crystal; symmetry; case; functional; remark; result; experiment
AuCu3-type Sn3Th; -; (001) biaxial strain, ε = -1%; DFT-PBEsol; -; lowest q = 0 optical phonon frequency ν_opt (minus sign if imaginary) 77.37 cm⁻¹; -
ScLiF4; R-3m, #166; -; SevenNet-l3i5 (machine-learned potential); without LO-TO splitting; highest optical phonon frequency at Γ 492 cm⁻¹; -
wurtzite ZnTe; -; -; GW (G0W0@PBE); -; calculated energy band gap 2.0 eV; ZnTe (P63mc): band gap = 2.3 eV (nanostructure, micro-photoluminescence of single nanowires at room temperature)
CdIr3N; Pm-3m, #221; -; PET-OMat-S (machine-learned potential); without LO-TO splitting; highest optical phonon frequency at Γ 212 cm⁻¹; -